Simulation summary

GW (G0W0 from PBE) predicts that hexagonal WS2 in No. 194 has a calculated band gap of 1.27 eV. When WS2 (P63/mmc) is measured, the band gap is 1.35 eV (indirect, bulk).
HSE06 predicts that rhombohedral ordered PbS0.5Se0.5 in No. 166 (at 2 GPa) has a calculated smallest direct gap of 0.794 eV. In the lab, PbS0.5Se0.5 (alloy, Fm-3m) at ambient pressure shows a band gap of 0.33 eV (300 K).
PBEsol gives rhombohedral LiScS2 in No. 166 a lattice constant a of 3.649 Å, a lattice constant c of 17.99 Å, a density of 2.786 g/cm³ and a mean distance to the nearest neighbour of 2.573 Å. In the lab, it shows a = 3.687 Å (powder diffraction).
PBEsol gives a 2D sheet of CdI2 (isotropic in-plane strain of -1.5%) an electron affinity of 3.81 eV.
PBE predicts that beta-Sn-type InSb has a density of states within about 0.2 eV of the Fermi level of 0.405 states/eV per atom and a mean Fermi velocity of 12.01 10⁵ m/s.
PET-MAD-S 1.6 (machine-learned potential) gives rhombohedral Pb2Pd3Ga in No. 166 an elastic constant C44 of 10.31 GPa.
PBE+U gives orthorhombic Eu2GaAl2Ge4 in No. 64 a largest spin moment on one atom of 6.710 μB.
PBE gives trigonal KAuSeO6 in No. 149 (at 12 GPa) a static dielectric constant of 8.0.
PBE predicts that hexagonal Ni2Ge in No. 194 (under biaxial strain of +1% in the (0001) plane) has a calculated band gap of 0.00 eV.
PET-OMat-S (machine-learned potential) predicts that hexagonal WSiC2 in No. 186 (under biaxial strain of +1.5% in the (0001) plane) has a lowest optical phonon at the zone centre (negative if imaginary) of 56.99 cm⁻¹.
PBE predicts that Pb2SbI in P3m1 has a formation energy of -0.28 eV/atom.
PET-OMat-S (machine-learned potential) predicts that monoclinic CoIn2 in No. 15 has a volume of 18.7 Å³/atom. In experiments on CoIn2 (Fddd), the volume is 18.46 Å³/atom (diffraction).
PBE+D3(BJ) gives rhombohedral ordered AlTe0.5Se0.5 in No. 160 (remark: doubtful) a mean electronic relative permittivity of 7.703 and a long-wavelength refractive index (mean over directions) of 2.775.
rigid-ion Morse (force field) predicts that orthorhombic MgZn2O3 in No. 44 (uniaxially strained by +2% along [010]) has a volume of 11.8 Å³/atom.
PBEsol gives rhombohedral YNb in No. 166 a formation energy of 0.49 eV/atom.
PBE gives rhombohedral ordered MgS0.8Se0.2 in No. 160 a calculated smallest direct gap of 2.625 eV.